First-principles data

orthorhombic CaC$_4$N$_6$ (Pnnm, #58); r2SCAN+rVV10; theoretical energy band gap: 4.73 eV
RbAs (P212121); HSE06; theoretical energy band gap: 1.29 eV
orthorhombic Ag$_2$SnTe$_2$Se (Cmc2$_1$, #36), start: HSE06; GW (G0W0@HSE06); theoretical energy band gap: 0.66 eV
cubic Bi$_3$In$_5$Se$_{12}$ (Ia$\bar{3}$d, #230); HSE06+D3; theoretical energy band gap: 2.02 eV
triclinic SbPS$_4$ (P$\bar{1}$, #2); an optimally tuned hybrid with r2SCAN's spin-orbit coupling; theoretical energy band gap: 3.15 eV
trigonal Y$_2$Bi$_2$As$_2$Se$_3$ (P$\bar{3}$m1, #164); HSE06; theoretical energy band gap: 0.77 eV
triclinic Gd$_8$Ga$_7$AlO$_{24}$ (P$\bar{1}$, #2); HSE06; theoretical energy band gap: 5.89 eV
monoclinic AlNbO$_4$ (C2/m, #12); an optimally tuned hybrid with spin-orbit coupling; theoretical energy band gap: 5.95 eV
rhombohedral B$_6$As (R$\bar{3}$m, #166); DD-r2SCANH with spin-orbit coupling; theoretical energy band gap: 3.56 eV [experimental value: band gap = 3.47 eV (0 K, photoluminescence at 8-294 K)]
Sc24In7SbS48 (R3); r2SCANh; theoretical energy band gap: 1.85 eV
orthorhombic Ga$_2$SnO$_4$ (Ama2, #40); HSE06; theoretical energy band gap: 4.17 eV
BiSe2 (C2/m); HSE06 with spin-orbit coupling; theoretical energy band gap: 0.70 eV
cubic pyrochlore Sc$_2$Ge$_2$O$_7$; HSE06; theoretical energy band gap: 5.63 eV
monoclinic USb$_2$O$_6$ (C2/m, #12); HSE06; theoretical energy band gap: 2.60 eV
orthorhombic CaMgSi (Pnma, #62); r2SCAN+rVV10; theoretical energy band gap: 0.13 eV [experimental value: band gap = 0.26 eV (photoemission)]
rhombohedral CaMgO$_2$ (R$\bar{3}$m, #166); HSE06; theoretical energy band gap: 6.12 eV
orthorhombic GdRu$_2$B$_2$ (Fddd, #70); r²SCAN; theoretical energy band gap: 0.00 eV
monoclinic LiLa(CO$_3$)$_2$ (C2/c, #15); HSE06; theoretical energy band gap: 6.92 eV
monoclinic TlSbO$_2$ (C2/c, #15); DD-r2SCANH with spin-orbit coupling; theoretical energy band gap: 2.52 eV
chalcopyrite MgSiAs$_2$; HSE06; theoretical energy band gap: 1.78 eV [experimental value: band gap = 1.83 eV]
tetragonal Rb$_2$MgI$_4$ (I4/mmm, #139); r2SCAN+rVV10; theoretical energy band gap: 3.19 eV
zinc blende AlP; HSE06; theoretical energy band gap: 2.28 eV [experimental value: band gap = 2.45 eV (300 K)]
VCrGeC (P-3m1); r²SCAN; theoretical energy band gap: 0.00 eV
ZnHfF6 (R-3); DD-r2SCANH with spin-orbit coupling; theoretical energy band gap: 12.17 eV